ScP (P63/mmc, no. 194), NiAs-type before relaxation; PET-OMAD-S (machine-learned potential); formation energy: -1.40 eV per atom [measured: ScP (Fm-3m): formation enthalpy -343 kJ/mol, or -1.78 eV/atom (298 K, Knudsen effusion at 1767-2209 K)]